crystal	symmetry	system	method	result	experiment
B2 AlCo	-	-0.8% equibiaxial strain in (001)	PBE	N(E) within ~0.2 eV of EF 0.443 states/eV per atom; ⟨vF⟩ 3.111 10⁵ m/s; direction-averaged Drude plasma frequency 3.958 eV; unscreened plasma energy in the basal plane 3.888 eV; c-axis Drude plasma frequency 4.094 eV; directionally averaged resistivity–mean free path product 17.30 10⁻¹⁶ Ω m²	-
tungsten niobium carbide (WNbC2)	#25	-	PW91	N(E) within ~0.2 eV of EF 0.607 states/eV per atom; ⟨vF⟩ 3.646 10⁵ m/s	-
Nb	Im-3m	-	PBE	N(E) within ~0.2 eV of EF 1.476 states/eV per atom; ⟨vF⟩ 5.740 10⁵ m/s; direction-averaged Drude plasma frequency 9.405 eV; directionally averaged resistivity–mean free path product 3.843 10⁻¹⁶ Ω m²	plasma energy 7.91 eV (from infrared Drude fit, optical), product of resistivity and mean free path 3.7 10⁻¹⁶ Ω m² (the empirical constant of Goodman and Kuhn)
CoAuAl2	Fm-3m	on the lattice of CoCuAl2	PBEsol	N(E) within ~0.2 eV of EF 0.521 states/eV per atom; ⟨vF⟩ 5.672 10⁵ m/s; maximum local spin moment 0.000 Bohr magnetons; direction-averaged Drude plasma frequency 6.584 eV; directionally averaged resistivity–mean free path product 7.430 10⁻¹⁶ Ω m²	-